K2Na2P4O12·2H2O (P-1): theory against experiment

Volume. Measurements give 12.99 Å³/atom (diffraction). Calculations give 12.83 Å³/atom with r2SCAN.